DFT results

CrWO3 [R-3, #148] | r2SCAN+U | volume 11 Å³ per atom
α-SnSe [Pnma], no spin | r2SCAN+rVV10 | volume 27 Å³ per atom [observed: SnSe (Fm-3m): volume = 27.27 Å³/atom (diffraction)]
CoAl2Si [P21/c, #14] | DFT-r2SCAN | volume 13 Å³ per atom
LiMg2CoFeS5 [P1, #1] | DFT-r2SCAN | volume 21 Å³ per atom
Zr4V3CrAs4 [Pmmm] | DFT-r2SCAN | volume 17 Å³ per atom
MgZr2O5 [Pnma, #62] | r2SCAN+rVV10 | volume 12 Å³ per atom
Ir2Si3 [Pbcn, #60] | DFT-r2SCAN | volume 16 Å³ per atom
Fe2Ru3RhSn2 [I-42d, #122] | DFT-r2SCAN | volume 15 Å³ per atom
Zr8CoPd8Pb7Bi [R3m] | DFT-r2SCAN | volume 22 Å³ per atom
ScRh3O6 [P21/c] | DFT-r2SCAN | volume 11 Å³ per atom
LaF3 [P63/m] | DFT-r2SCAN | volume 16 Å³ per atom [observed: LaF3 (P-3c1): volume = 13.80 Å³/atom (diffraction)]
Ba3RhAs3 [P21/m, #11], no spin | DFT-r2SCAN | volume 32 Å³ per atom